Y2OS2 (P21/c) was studied in r2SCAN, of the electrons alone, at long wavelengths, where its refraction index equals 2.395 and its birefringence δ equals 0.082.
GaTl3F6 (Fm-3m) was studied in r2SCAN, of the electrons alone, at long wavelengths, where its refraction index equals 1.780 and its birefringence δ equals 0.000.
Within HSE06, of the electrons alone, at long wavelengths, BiB3O6 (Pca21) is found to have a refraction index of 1.994 and a birefringence δ of 0.051. When BiB3O6 (C2) is measured, the refractive index is 1.7585 (single crystal, least principal value).
Within r2SCAN, of the electrons alone, at long wavelengths, NaKSiF6 (F-43m) is found to have a refraction index of 1.340 and a birefringence δ of 0.000.
NaAlF4 (P21/m) was studied in r2SCAN, of the electrons alone, at long wavelengths, where its refraction index equals 1.375 and its birefringence δ equals 0.010.
Within r2SCAN, of the electrons alone, at long wavelengths, Na3Al3B4O12 (I-43d) is found to have a refraction index of 1.519 and a birefringence δ of 0.000.
Within r2SCAN, of the electrons alone, at long wavelengths, NaVO3 (R3c) is found to have a refraction index of 2.259 and a birefringence δ of 0.326. In the lab, NaVO3 (β, metamunirite, Pnma) shows a refractive index of 1.78 (at 589 nm, least principal value).
Within r2SCAN, of the electrons alone, at long wavelengths, TlCu3S2 (C2/m) is found to have a refraction index of 3.388 and a birefringence δ of 0.215.
NbTiNdO6 (P21/c) was studied in r2SCAN, of the electrons alone, at long wavelengths, where its refraction index equals 2.321 and its birefringence δ equals 0.170.
rutile-type ZrO2 was studied in r2SCAN, of the electrons alone, at long wavelengths, where its refraction index equals 2.161 and its birefringence δ equals 0.130. Experiment gives ZrO2 (baddeleyite, P21/c) a size of the birefringence of 0.07 (single crystal, at 589 nm). Experiment gives ZrO2 (phase not stated) a refractive index of 2.13.
ScAu2LuO4 (P2/m) was studied in r2SCAN, of the electrons alone, at long wavelengths, where its refraction index equals 2.452 and its birefringence δ equals 0.204.
Within PBEsol, of the electrons alone, at long wavelengths, MgLiF3 (P21/c) is found to have a refraction index of 1.428 and a birefringence δ of 0.000.
Within r2SCAN, of the electrons alone, at long wavelengths, ScLi5Cl8 (Cmmm) is found to have a refraction index of 1.705 and a birefringence δ of 0.034.
Within r2SCAN, of the electrons alone, at long wavelengths, Ti2Rb2O5 (C2/m) is found to have a refraction index of 1.840 and a birefringence δ of 0.100.
Within r2SCAN, of the electrons alone, at long wavelengths, RuAsTe (P21/c) is found to have a refraction index of 4.593 and a birefringence δ of 0.229.
Within r2SCAN, of the electrons alone, at long wavelengths, NiGeS (Cc) is found to have a refraction index of 4.322 and a birefringence δ of 0.357.
Within r2SCAN, of the electrons alone, at long wavelengths, orthorhombic MgSiN2 is found to have a refraction index of 2.019 and a birefringence δ of 0.030.
LiNa2F3 (P-3m1) was studied in PBEsol, of the electrons alone, where its refraction index equals 1.398 and its birefringence δ equals 0.001.
KNa2VO4 (I-42m) was studied in r2SCAN, of the electrons alone, at long wavelengths, where its refraction index equals 1.648 and its birefringence δ equals 0.007.
Within r2SCAN, of the electrons alone, KAu3S2 (P-3m1) is found to have a refraction index of 2.395 and a birefringence δ of 0.501.
Within r2SCAN, of the electrons alone, at long wavelengths, BiLiSe2 (P3m1) is found to have a refraction index of 2.985 and a birefringence δ of 0.855.
RbTlI4 (I4mm) was studied in r2SCAN, of the electrons alone, where its refraction index equals 2.254.
Within r2SCAN, of the electrons alone, at long wavelengths, LiAsF6 (R-3) is found to have a refraction index of 1.411 and a birefringence δ of 0.000.
Ti11Na4O24 (Cmcm) was studied in r2SCAN, of the electrons alone, at long wavelengths, where its refraction index equals 2.200 and its birefringence δ equals 0.261.
Within r2SCAN, of the electrons alone, at long wavelengths, Ga5GeP3S (C2221) is found to have a refraction index of 3.166 and a birefringence δ of 0.043.
LiBe2AlS4 (I-42m) was studied in r2SCAN, of the electrons alone, where its refraction index equals 2.132 and its birefringence δ equals 0.014.
Within r2SCAN, of the electrons alone, at long wavelengths, MoMgO4 (Cmcm) is found to have a refraction index of 1.798 and a birefringence δ of 0.039. When MoMgO4 (C2/m) is measured, the refractive index is 1.82 (powder, at 589 nm, least principal value, grain immersion in white light).
OsSnS (Pmn21) was studied in r2SCAN, of the electrons alone, at long wavelengths, where its refraction index equals 4.230 and its birefringence δ equals 0.302.
Within r2SCAN, of the electrons alone, at long wavelengths, HfMg6O8 (Fm-3m) is found to have a refraction index of 1.780 and a birefringence δ of 0.000.
rhombohedral BaTiO3 (R3m) was studied in r2SCAN, of the electrons alone, at long wavelengths, where its refraction index equals 2.292 and its birefringence δ equals 0.109. As measured, BaTiO3 (phase not stated) has a refractive index of 2.4 (single crystal, at 589 nm, described as isotropic). As measured, BaTiO3 (tetragonal, P4mm) has a size of the birefringence of 0.055 (single crystal, at 589 nm, 298 K).
Within r2SCAN, of the electrons alone, at long wavelengths, NaK2B3O6 (C2/c) is found to have a refraction index of 1.531 and a birefringence δ of 0.102.
Within r2SCAN, of the electrons alone, at long wavelengths, double perovskite ZrMgLa2O6 is found to have a refraction index of 2.113 and a birefringence δ of 0.044.